Calculated properties

Compound  Symmetry  System  Functional  Remark  Result  observed
herzenbergite (SnS)  -  -  rVV10  -  polycrystalline shear modulus in the Voigt-Reuss-Hill approximation 18.19 GPa; E_Hill 45.87 GPa  shear modulus = 23.11 GPa (polycrystal, 97% dense, ultrasonic speeds), Young's modulus = 39.6 GPa (ultrasonic pulse echo)
Cs3BiSbCl9  P3m1, No. 156  -  PBEsol  -  theoretical electronic band gap 2.58 eV  -
Bi2Sb4Te9  P-3m1, No. 164  -1.5% biaxial strain in the (0001) plane  PBE+D3(BJ)  -  ΔE vs. the undeformed cell 3.204 meV/atom; average in-plane stress (tensile positive) -1.058 GPa  -
W3MoO12  P4  -1% biaxial strain in the (001) plane  PBE  -  theoretical minimum direct band gap 0.724 eV  -
GeBi4Te7  P-3m1  +6.75% shear strain between [11-20] and [1-100]  GLLB-SC  -  theoretical electronic band gap 0.41 eV  unstrained GeBi4Te7 (P-3m1): band gap = 0.22 eV (0 K, intrinsic conductivity against temperature)
Pb6SiC5  Cm, No. 8  -  r²SCAN  -  d_avg (Pb site to first-shell neighbours) 2.618 Å  -
AuIn2  C2/m, No. 12  -  PBEsol  -  ΔHf -0.09 eV/atom  AuIn2 (Fm-3m): formation enthalpy = -18 kcal/mol (298.15 K)
CoAl  P2/m, No. 10  -  PBE  -  d_min(Co–any atom) 2.435 Å  -
Ru5Pt  P-6m2, No. 187  -  PBE  without LO-TO splitting  highest optical phonon frequency at Γ 260 cm-1  -
Mn2OTe  R-3m, No. 166  -  PBEsol  -  net magnetization 0.00 μB per atom  -
ZnCo2Ge  Fm-3m  on the lattice of FeCo2Ge  PBEsol  -  electronic density of states near the Fermi level (within about 0.2 eV) 0.644 states/eV per atom; Fermi-surface average of vF 2.667 10⁵ m/s; spin polarisation near the Fermi level 19.52 %; maximum spin magnetic moment on a single atom 0.091 Bohr magnetons; direction-averaged Drude plasma frequency 4.272 eV; orientation-averaged ρλ product 12.05 10⁻¹⁶ Ω m²  -
Ag6ZnSn  Pmm2, No. 25  +2.4% biaxial strain in the (100) plane  PBEsol  -  volume per atom 17.5 A^3/atom  -
MgZnO2  R-3m, No. 166  -  rigid-ion Morse (force field)  -  energy per atom referenced to the Cm structure -95.54 meV/atom  -
YSc2In3N6  C2/m, No. 12  -  PET-OMAD-S (machine-learned potential)  -  ΔHf -0.87 eV/atom  -
NaEuGa6  P4/mmm, No. 123  -  MACE-MPA-0 (machine-learned potential)  without LO-TO splitting  highest optical phonon frequency at Γ 224 cm-1  -
Al2PN  P-4m2, No. 115  -  PBE  without LO-TO splitting  highest optical phonon frequency at Γ 509 cm-1  -
LiAgGa2S4  I-42m, No. 121  +1.2% biaxial strain in the (001) plane  HSE06@PBE  -  theoretical electronic band gap 2.50 eV  -
NbMo  R-3m, No. 166  -  r²SCAN+SOC  -  theoretical electronic band gap 0.00 eV  -
Pb3C2Ge  P3m1  at 2 GPa  LAK  -  electronic density of states near the Fermi level (within about 0.2 eV) 0.199 states/eV per atom  -
Sn6C5Ge  P3m1, No. 156  at 8 GPa  PET-OMat-S (machine-learned potential)  -  volume per atom 16.9 A^3/atom  -
Ga2SeS  R3m, No. 160  at 4.5 GPa  LDA  -  theoretical minimum direct band gap 1.001 eV  -
Er4EuFe2B7  Cmmm  -  PBE+U  -  volume per atom 15.5 A^3/atom  -
MnCrAl2  Fm-3m, No. 225  -  MACE-MPA-0 (machine-learned potential)  -  polycrystalline shear modulus in the Voigt-Reuss-Hill approximation 39.77 GPa; E_Hill 104.8 GPa; elastic constant C11 106.7 GPa; elastic constant C12 90.62 GPa; elastic constant C44 97.50 GPa; νH 0.318  -
VHfS2Se2  -  2D sheet, +0.5% biaxial strain in its plane  LDA  -  electronic density of states near the Fermi level (within about 0.2 eV) 0.583 states/eV per atom; spin polarisation near the Fermi level 79.47 %; maximum spin magnetic moment on a single atom 1.009 Bohr magnetons  -
InGa3Se4  Cm, No. 8  -  PBE+D3(BJ)  -  theoretical electronic band gap 0.58 eV  -
LiCSe2  P21/c  -  HSE06@PBE  -  theoretical electronic band gap 1.29 eV  -
YScAl2O6  P21/c, No. 14  at 2.5 GPa  PBEsol  -  longest O–neighbour distance in the first coordination sphere 1.868 Å; volume strain εV -1.667 %  -
YInAlN3  Imm2  -  HSE06@PBE  -  theoretical electronic band gap 2.49 eV  -
Pb2STe  C2/m, No. 12  C2/m order  r²SCAN  doubtful: it includes the strain energy of another functional's geometry  ΔHf -0.56 eV/atom  -
SrPbZr2O6  Pmm2  -3.6% uniaxial strain along [010], other dimensions held  PBE  -  mean distance to the closest neighbouring atom 2.141 Å; min. Pb–1NN distance 2.512 Å; longest Pb–neighbour distance in the first coordination sphere 2.536 Å  -
Y2Sc4AlN7  R3m, No. 160  -  PET-OMat-S (machine-learned potential)  -  lowest optical phonon frequency at Γ (imaginary shown as negative) 75.77 cm-1  -
Al3NPAs  P3m1, No. 156  -  PBEsol  -  cell parameter a 3.661 Å; lattice parameter c 9.108 Å; calculated density 3.155 g/cc; mean distance to the closest neighbouring atom 2.153 Å; min. As–1NN distance 2.360 Å; longest As–neighbour distance in the first coordination sphere 2.432 Å  -